Calculated properties

crystal & space group & system & experiment & method & remark & result \\
\hline
Cd1 Te3 Zn2 & C222$_1$, #20 & ε$_{biax}$ = +0.75% in the (100) plane & - & GGA-PBE & - & calculated smallest direct gap 0.805 eV \\
C2 Ge1 Si4 Sn1 & Pm, #6 & +4.5% biaxial strain in (100), no Poisson relaxation & - & optB88-vdW & - & density of states within about 0.2 eV of the Fermi level 0.164 states/eV per atom; energy relative to the unstrained cell 44.61 meV/atom; mean in-plane stress, positive in tension 8.402 GPa \\
SrAl2ZrO6 & R32 & - & - & GGA-PBEsol & - & lattice constant a 5.262 Å; lattice constant c 12.75 Å; density 5.357 g/cm³; mean distance to the nearest neighbour 1.956 Å \\
As1 Ga4 P3 & Amm2, #38 & +2.25% [100] uniaxial strain & - & GFN1-xTB (tight binding) & - & volume 23 Å³ per atom \\
Ge1 Si1 & P3m1, #156 & at a pressure of 4 GPa & - & HSE & - & calculated smallest direct gap 1.297 eV \\
Al5InGa2Sb2As6 & Pm & - & - & GGA-PBEsol & - & density 4.502 g/cm³; mean distance to the nearest neighbour 2.491 Å; lattice constant a 5.830 Å; lattice constant b 4.136 Å; lattice constant c 16.56 Å; β of the conventional cell 90.18 ° \\
Al1 In3 P4 & P$\bar{4}$3m, #215 & - & - & WC & - & formation energy -0.3 eV per atom \\
manganese & Im$\bar{3}$m, #229 & - & Mn (γ): ordered moment 2.3 μB (for Mn, antiferromagnetic state) & GGA-PBE & - & density of states within about 0.2 eV of the Fermi level 2.035 states/eV per atom; mean Fermi velocity 2.639 10⁵ m/s; largest spin moment on one atom 0.807 μB \\
Nb1 O5 Ta1 & Cm, #8 & ε$_{biax}$ = -0.75% in the (001) plane & - & GGA-PBE & - & calculated band gap 2.9 eV \\
ZrTi2SnS8 & P2 & - & - & HSEsol & doubtful: the step to a band edge, which was taken from another method's bands, may not hold here & calculated smallest direct gap 0.807 eV \\
iron monosilicide & Pm$\bar{3}$m, #221 & - & FeSi (cubic B20, P213): highest zone-centre phonon 436 cm⁻¹ (Raman scattering) & PET-OMat-S (machine-learned potential) & without LO-TO splitting & highest zone-center phonon 315 cm⁻¹ \\
FeCo4Ni & P3m1 & - & - & optB88-vdW & - & calculated band gap 0.0 eV \\